Calculated properties

[r2SCAN] lanthanum hafnate (La2Hf2O7) [Cmc2_1]: calculated lowest direct band-gap energy E_dir = 4.425 eV
[LDA] BaScInSi2 [Cmmm], under biaxial strain of -1.2% in the (001) plane: near-Fermi-level density of states (DOS, window half-width ≈ 0.2 eV) = 0.548 states/eV per atom
[PBEsol] Pb2CoHgO4 [P4/mmm]: lattice parameter a = 3.702 angstrom, c = 9.439 angstrom, density = 9.474 g/cm3, mean nearest-neighbor separation = 2.174 angstrom
[PBEsol] VTa2NbO8 [Cmmm], under biaxial strain of -3% in the (010) plane: magnetic moment = 0.23 μB per atom
[PBE+D3(BJ)] CrBr2 [P-1], +0.5% biaxial strain in the (001) plane: maximum distance from Cr to its first-shell neighbors = 2.529 angstrom, out-of-plane strain normal to (001) = -0.389 %
[revPBE] w-boron nitride, under biaxial strain of -0.8% in the (10-10) plane: volume per atom = 5.9 Å3/atom; vs measured: unstrained BN (F-43m): volume 5.91 Å³/atom (diffraction)
[MACE-MPA-0 (machine-learned potential)] TiZr2NbSi8 [Pmm2]: lowest optical phonon frequency at Γ (imaginary shown as negative) = 78.67 1/cm
[SevenNet-0 (machine-learned potential)] Si3CGe2 [P3m1], under biaxial strain of -4.5% in the (0001) plane (remark: doubtful: it relaxed to a cell whose proportions differ from the given one's by over 8%): volume per atom = 16.3 Å3/atom
[RPBE] rock-salt hafnium carbide, under biaxial strain of -2.4% in the (001) plane: near-Fermi-level density of states (DOS, window half-width ≈ 0.2 eV) = 0.140 states/eV per atom, total energy per atom referenced to zero strain = 28.17 meV atom⁻¹, mean in-plane stress σ∥ (positive = tensile) = -15.12 GPa
[PET-OMAD-S (machine-learned potential)] LaSnAlTiO6 [F-43m], [001] axis strained uniaxially by -1.2%: volume per atom = 11.3 Å3/atom
[PBEsol] tantalum disulfide (TaS2), 2D form: mean nearest-neighbor separation = 2.460 angstrom, thickness d from the bottommost to the topmost atom = 3.116 angstrom, lattice parameter a = 3.298 angstrom, mean distance between the tantalum site and the 6 closest atoms = 2.460 angstrom
[PBEsol] BaSc2HfO6 [P4/mmm] (remark: doubtful): mh* (harmonic average over directions) = 0.977 m0
[LDA] Ni4InGa [P-6m2]: volume per atom = 12.0 Å3/atom
[r2SCAN+rVV10] Sr2HfTiO6 [Pmm2], +3% biaxial strain in the (010) plane, other dimensions held (remark: doubtful): mh* (harmonic average over directions) = 1.401 m0
[PW91] IrPtGeSi [Pm]: near-Fermi-level density of states (DOS, window half-width ≈ 0.2 eV) = 0.150 states/eV per atom
[PBEsol] Ti2CoCu [P4/mmm], [100] axis strained uniaxially by +1%: volume per atom = 13.3 Å3/atom
[PBE] Sc5InN6 [C2/m], under biaxial strain of +0.8% in the (001) plane: total energy per atom referenced to zero strain = 1.646 meV atom⁻¹, mean in-plane stress σ∥ (positive = tensile) = 2.933 GPa
[PET-MAD-S 1.6 (machine-learned potential)] In3GaTe4 [I422], under biaxial strain of +1.5% in the (001) plane: total energy per atom referenced to zero strain = 1.780 meV atom⁻¹, mean in-plane stress σ∥ (positive = tensile) = 0.581 GPa
[optB88-vdW] beta-indium monoselenide: bulk modulus K = 26 GPa; vs measured: InSe (phase not stated): bulk modulus 24 GPa
[MACE-MPA-0 (machine-learned potential)] Zn7HgS8 [P3m1]: volume per atom = 21.0 Å3/atom
[PET-OMAD-S (machine-learned potential)] Li13Sn5 [P-3m1], [1-100] axis strained uniaxially by +0.8%: volume per atom = 17.5 Å3/atom; vs measured: unstrained Li13Sn5 (P-3m1): volume 18.20 Å³/atom (diffraction)
[optB86b-vdW] SiC [P63/mmc]: volume per atom = 8.5 Å3/atom; vs measured: SiC (R3m): volume 10.36 Å³/atom (diffraction)
[LDA+U] SiSn2GeO8 [Cmm2]: calculated lowest direct band-gap energy E_dir = 1.194 eV
[HSE06] titanium dioxide (TiO2) [P4_2/mnm], lattice parameters set to SnO2 values: calculated bandgap = 2.94 eV; vs measured: unstrained TiO2 (rutile, P42/mnm): band gap 3.0 eV (direct)
[PBE+D3(BJ)] Mo2S3Se [Pmm2] (remark: doubtful): electron effective mass = 0.74 m0
[AM05] A15 V3Si [Pm-3n], -2% biaxial strain in the (111) plane: near-Fermi-level density of states (DOS, window half-width ≈ 0.2 eV) = 1.355 states/eV per atom, total energy per atom referenced to zero strain = 9.268 meV atom⁻¹, mean in-plane stress σ∥ (positive = tensile) = -6.740 GPa
[PET-OMat-S (machine-learned potential)] MnFePtNi [Pmmm], +2.4% biaxial strain in the (001) plane, other dimensions held: total energy per atom referenced to zero strain = 8.192 meV atom⁻¹, mean in-plane stress σ∥ (positive = tensile) = -2.210 GPa
[SevenNet-0 (machine-learned potential)] Ge3Si11 [Imm2], [100] axis strained uniaxially by +1.5%: volume per atom = 21.2 Å3/atom
[HSE06@PBE] Mg6S2Se3Te [P3m1]: calculated lowest direct band-gap energy E_dir = 2.144 eV
[HSE06@PBE] CsKHCl [P4mm], +2.4% uniaxial strain along [001], other dimensions held: calculated lowest direct band-gap energy E_dir = 4.299 eV
[PET-OMAD-S (machine-learned potential)] ZrTi7Si8 [Pmmm]: heat of formation = -0.61 eV per atom
[WC] K2TaNbO6 [Fm-3m]: calculated bandgap = 1.80 eV; vs measured: KTa0.5Nb0.5O3 (alloy): band gap 3.6 eV